Computed values

crystal & symmetry & theory & atomic volume [Å³/atom] & measured \\
\hline
ordered ZnSn$_{0.5}$Ge$_{0.5}$N$_{2}$ & Pmn2$_{1}$ & r2SCAN & 12.3 & - \\
AlO$_{4}$Ta & P2/c & r2SCAN & 10.0 & AlO4Ta (C2/m): volume = 11.73 Å³/atom (diffraction) \\
MgTi3N & Pm-3m & r2SCAN & 14.6 & - \\
B$_{8}$C$_{4}$Sc$_{2}$Ti$_{2}$V$_{3}$W$_{5}$ & Amm2 & PBEsol & 10.3 & - \\